crystal; symmetry; system; measured; theory; result
C4 Mo2 Ta1 V3; P-3m1; -; -; mBEEF; density of states within about 0.2 eV of the Fermi level 0.533 states/eV per atom
BaRh3Ni2; P6/mmm; -; -; r2SCAN meta-GGA; "density of states within about 0.2 eV of the Fermi level 1.126 states/eV per atom; shear modulus (Hill average) 59.97 GPa; Young's modulus (Hill average) 158.0 GPa; elastic constant C11 205.1 GPa; elastic constant C12 101.1 GPa; elastic constant C13 111.3 GPa"
Ag5 Al4; Immm; ε_biax = +2.4% in the (010) plane; -; HSE06 hybrid DFT; density of states within about 0.2 eV of the Fermi level 0.293 states/eV per atom
KSc2Cl6; P-31m; on the lattice of KSc2Br6; -; r2SCAN meta-GGA; density of states within about 0.2 eV of the Fermi level 1.333 states/eV per atom
HfTaGaC; P-3m1; -; -; WC; density of states within about 0.2 eV of the Fermi level 0.285 states/eV per atom
Rh4 Sc1 Zn1 Zr2; R-3m; ε_biax = +1.5% in the (11-20) plane; -; DFT (PBEsol); "density of states within about 0.2 eV of the Fermi level 0.611 states/eV per atom; energy relative to the unstrained cell 4.057 meV/atom; mean in-plane stress, positive in tension 2.753 GPa"
B1 Pt6 Ti2; Fm-3m; -; -; TPSS; "density of states within about 0.2 eV of the Fermi level 1.272 states/eV per atom; spin polarisation near the Fermi level 63.74 %; largest spin moment on one atom 0.869 μB"
Ir1 Si1; Pmmn; -; -; DFT-LDA; "density of states within about 0.2 eV of the Fermi level 0.450 states/eV per atom; mean Fermi velocity 5.219 10⁵ m/s"
2H-TaS2; -; under uniaxial strain of +1.2% in the [1-100] direction; -; HSEsol+SOC; density of states within about 0.2 eV of the Fermi level 0.517 states/eV per atom
ordered CoZnSn0.5Si0.5; Amm2; -; -; r2SCAN-L; density of states within about 0.2 eV of the Fermi level 0.620 states/eV per atom
ordered La3In0.5Ga0.5; P-6m2; -; -; BLYP; density of states within about 0.2 eV of the Fermi level 1.269 states/eV per atom
Ag5 Ti2; R-3m; at 6 GPa; -; DFT (PBEsol); density of states within about 0.2 eV of the Fermi level 0.574 states/eV per atom
Ag1 Mo1 Nb2 Ru4; P4/mmm; ε_biax = -1% in the (001) plane; -; DFT (PBEsol); "density of states within about 0.2 eV of the Fermi level 0.834 states/eV per atom; energy relative to the unstrained cell 0.940 meV/atom; mean in-plane stress, positive in tension -1.020 GPa"
MnCoGe; P63/mmc; -; ordered moment = 2.4 μB (hexagonal Ni2In-type, for Mn, NMR); HISS; "density of states within about 0.2 eV of the Fermi level 0.213 states/eV per atom; spin polarisation near the Fermi level -5.16 %; largest spin moment on one atom 3.892 μB"
C1 Hf2 Hg1; Cmcm; -; -; DFT (PBEsol); density of states within about 0.2 eV of the Fermi level 0.301 states/eV per atom
Ni5 Ru4; I4/mmm; -; -; MS0; density of states within about 0.2 eV of the Fermi level 1.385 states/eV per atom
NbIrCo2; Amm2; -2% uniaxial strain along [010]; -; DFT (PBEsol); "density of states within about 0.2 eV of the Fermi level 0.806 states/eV per atom; energy relative to the unstrained cell 6.952 meV/atom; uniaxial stress, positive in tension -8.743 GPa"
Al3 Sb2 Se1; Immm; constrained to the Sc3Sb2Se lattice; -; DFT-LDA; density of states within about 0.2 eV of the Fermi level 0.294 states/eV per atom
Pt2 Si1 Zn1; P21/m; -; -; DFT-LDA; density of states within about 0.2 eV of the Fermi level 0.368 states/eV per atom
Ir1 Ni5 Ta1 Ti1; Pmm2; ε_biax = -1% in the (010) plane; -; HSE06 hybrid DFT; "density of states within about 0.2 eV of the Fermi level 0.218 states/eV per atom; energy relative to the unstrained cell 3.009 meV/atom; mean in-plane stress, positive in tension -4.141 GPa"
InBiS2; R-3m; +2.4% biaxial strain in the (0001) plane; -; WC; "density of states within about 0.2 eV of the Fermi level 0.154 states/eV per atom; mean Fermi velocity 10.46 10⁵ m/s; energy relative to the unstrained cell 10.01 meV/atom; mean in-plane stress, positive in tension 2.461 GPa"
Au1 Co2 Sn4; R-3m; at 2.5 GPa; -; OFR2; density of states within about 0.2 eV of the Fermi level 0.496 states/eV per atom
Al1 Mn1; Pm-3m; under biaxial strain of +2.4% in the (001) plane, other dimensions fixed; unstrained Al1 Mn1 (τ, P4/mmm): ordered moment = 1.94 μB (for Mn); DFT-LDA; "density of states within about 0.2 eV of the Fermi level 1.068 states/eV per atom; mean Fermi velocity 2.655 10⁵ m/s; spin polarisation near the Fermi level -82.28 %; largest spin moment on one atom 1.739 μB; energy relative to the unstrained cell 14.16 meV/atom; mean in-plane stress, positive in tension 7.622 GPa"
Hf2 N2 Zr1; R3m; at 2.5 GPa; -; r2SCAN-L; density of states within about 0.2 eV of the Fermi level 0.318 states/eV per atom